We ran GGA-PBEsol on B1 Mg2 (R-3m) and found that its mean atomic volume is 16 Å³ per atom. We ran GGA-PBEsol on Hf1 In4 Ta1 (P4/mmm) and found that its mean atomic volume is 22 Å³ per atom. When Cu1 Ge2 Ta1 (P4/nmm) is calculated with PET-OMat-S (machine-learned potential), the mean atomic volume is 15 Å³ per atom. We ran HSE12s on Ca1 Ge2 Ir1 (R-3m) and found that its mean atomic volume is 19 Å³ per atom. As measured, CaO (Fm-3m) has a volume of 13.97 Å³/atom (293 K, diffraction). When rock-salt CaO (Fm-3m) is calculated with rigid-ion Morse (force field), the mean atomic volume is 14 Å³ per atom. When Al1 In2 N1 Sb2 (P3m1) is calculated with r²SCAN, the mean atomic volume is 26 Å³ per atom. When AgMg2AlS4 (I-42m) is calculated with r²SCAN, the mean atomic volume is 22 Å³ per atom. When In1 N4 Sc2 Y1 (P4mm) ((001) biaxial strain, ε = +0.75%) is calculated with GGA-PBEsol, the mean atomic volume is 12 Å³ per atom. We ran HISS on Ba2SrMn2O8 (R-3m) and found that its mean atomic volume is 15 Å³ per atom. We ran r2SCAN+D3(BJ) on barium calcium tantalate (Ba₃CaTa₂O₉) (P-3m1) and found that its mean atomic volume is 15 Å³ per atom. We ran OFR2 on Al3 Co2 Ti1 (P4/mmm) and found that its mean atomic volume is 13 Å³ per atom. We ran GGA-PBEsol on BaZn2Ge2 (I4/mmm) and found that its mean atomic volume is 21 Å³ per atom. When TaNb2Mo2Rh (I4mm) is calculated with PET-OMAD-S (machine-learned potential), the mean atomic volume is 16 Å³ per atom. Experiment gives unstrained MgSiO3 (Pbca) a volume of 10.42 Å³/atom (diffraction). When MgSiO3 post-perovskite (Cmcm) (-1% uniaxial strain along [010]) is calculated with r²SCAN, the mean atomic volume is 8 Å³ per atom. When Al1 Ga2 In1 P4 (P-42m) ((001) biaxial strain, ε = -0.5%) is calculated with PET-OMAD-S+D3(BJ) (machine-learned potential), the mean atomic volume is 21 Å³ per atom. When Al1 Co4 Nb1 (F-43m) is calculated with vdW-DF, the mean atomic volume is 13 Å³ per atom.